According to HSEsol, O<sub>14</sub>SnTi<sub>3</sub>Y<sub>4</sub> in R-3m has a calculated energy gap of 4.62 eV. According to revPBE, ordered Na<sub>0.5</sub>Li<sub>0.5</sub>AlSi<sub>2</sub>O<sub>6</sub> in C2 has a calculated energy gap of 5.73 eV. At the PBE level, the (11-20) surface of CoNi2Si6 in P-3m1 (5.6 Å film) shows a calculated energy gap of 0.00 eV. At the r2SCAN+rVV10 level, Se<sub>4</sub>SnZr in I-4 shows a calculated energy gap of 1.14 eV. At the r2SCAN level, a (010) slab of CN<sub>2</sub>NbTa<sub>2</sub> in Amm2 (4.6 Å thick film) shows a calculated energy gap of 0.00 eV. Experimentally, bulk MgTe (F-43m) has a band gap of 3.5 eV (quoted in the Experimental column of Table 1). According to LDA, a (110) slab of zincblende MgTe (20.7 Å thick film) has a calculated energy gap of 2.25 eV. At the HSEsol level, a sheet of Mo2WS3Se3 shows a calculated energy gap of 2.14 eV. According to PBE, ordered LaAl<sub>0.5</sub>Ga<sub>0.5</sub>O<sub>3</sub> in R-3 has a calculated energy gap of 4.38 eV. At the r2SCAN level, ordered WTaS<sub>1.5</sub>Te<sub>0.5</sub>Se<sub>2</sub> in P3m1 shows a calculated energy gap of 0.00 eV. At the PBE level, a (010) film of Al<sub>2</sub>BeNi<sub>3</sub> (≈12-Å-thick layer, film plane {110} in the underlying cubic frame) shows a calculated energy gap of 0.00 eV. In experiments on bulk Ga2O3 (α, corundum, R-3c), the band gap is 5.1 eV. According to HSE06@PBE, a (0001) slab of α-Ga<sub>2</sub>O<sub>3</sub> (6.7 Å thick film) has a calculated energy gap of 4.73 eV. When Hf0.5Ti0.5O2 (orthorhombic, Pbcn) is measured, the optical gap is 3.42 eV (film, annealed, indirect allowed transition, XPS Hf:Ti 0.38:0.62, optical absorption). At the HSE03 level, ordered Hf<sub>0.5</sub>Ti<sub>0.5</sub>O<sub>2</sub> in I-4m2 shows a calculated energy gap of 3.38 eV. As measured, bulk GaInO3 (β-Ga2O3 type, C2/m) has a band gap of 3.3 eV (approximate). At the PBEsol level, a (0001) slab of GaInO<sub>3</sub> in R-3 (14.1 Å thick film) shows a calculated energy gap of 1.76 eV. According to HSE06, a sheet of HfS<sub>4</sub>Sn in P2/m (2-layer slab) has a calculated energy gap of 1.08 eV. In the lab, bulk ClNa (Fm-3m) shows an optical gap of 7.9 eV (lowest absorption peak). According to r2SCAN, a (001) slab of rocksalt ClNa in Fm-3m (11.2 Å thick film) has a calculated energy gap of 5.95 eV. At the PBE level, S<sub>4</sub>SbTl<sub>3</sub> in I-43m shows a calculated energy gap of 1.44 eV. Experimentally, In0.5Al0.5N (alloy, wurtzite, P63mc) has an optical gap of 2.56 eV (film, sputtered on sapphire, degenerate n-type 10^20-10^21 cm-3, Burstein-Moss shifted). At the HSE06@PBE level, a (11-20) slab of ordered In<sub>0.5</sub>Al<sub>0.5</sub>N in R3m (9.9 Å thick film) shows a calculated energy gap of 1.97 eV. At the LDA level, a sheet of InGa5Te5Se in Cm (2 layers) shows a calculated energy gap of 0.98 eV. As measured, Mg0.5Zn0.5O (alloy) has a band gap of 4.5 eV (film, metastable solid solution). According to LDA, ordered Mg<sub>0.5</sub>Zn<sub>0.5</sub>O in Cmmm has a calculated energy gap of 2.05 eV. In experiments on bulk HfSe2 (CdI2 type, P-3m1), the band gap is 1.13 eV (indirect, optical absorption). According to HSE06@PBE, a sheet of CdI2-type HfSe<sub>2</sub> (2-layer slab) has a calculated energy gap of 1.20 eV. According to HSE06@PBE, the (001) surface of NaBiF6 in Fm-3m (4.3 Å film) has a calculated energy gap of 5.59 eV. According to PBEsol+D3(BJ), Al<sub>2</sub>As<sub>3</sub>In in I-4m2 has a calculated energy gap of 1.17 eV. At the HSEsol level, ordered In<sub>0.25</sub>Ga<sub>0.25</sub>Al<sub>0.5</sub>N in I-4 shows a calculated energy gap of 3.27 eV. According to PBE, AlBP2 in P-4m2 has a calculated energy gap of 0.72 eV. At the rSCAN level, a sheet of AsScSeTe<sub>2</sub> shows a calculated energy gap of 0.66 eV. According to LDA, a (11-20) slab of AsGaInN in P3m1 (7.5 Å thick film) has a calculated energy gap of 0.54 eV. In the lab, bulk HgO4S (Pmn21) shows a band gap of 4.13 eV (298 K, UV-Vis-NIR transmittance). At the PBEsol level, a (100) slab of HgO<sub>4</sub>S in Pmn2<sub>1</sub> (6.6 Å thick film) shows a calculated energy gap of 1.82 eV. According to HSE06@PBE, a (11-20) slab of ordered Mg<sub>0.5</sub>Zn<sub>0.5</sub>Te in R3m (8.8 Å thick film) has a calculated energy gap of 2.90 eV. Measurements on bulk AlN (wurtzite, P63mc) find a band gap of 6.2 eV (298 K). According to HSE06, a (10-10) slab of 2H-AlN (10.8 Å thick film) has a calculated energy gap of 3.81 eV. According to HSE06@PBE, ordered Al<sub>0.75</sub>Ga<sub>0.25</sub>P in P6<sub>3</sub>mc has a calculated energy gap of 2.19 eV. According to LDA, a (11-20) slab of AlMg<sub>4</sub>Sb in R-3m (4.7 Å thick film) has a calculated energy gap of 0.39 eV. According to PBEsol, a (11-20) film of CuTi (approximately 8 Å thick, with Nb on the outermost Ti sites) has a calculated energy gap of 0.00 eV.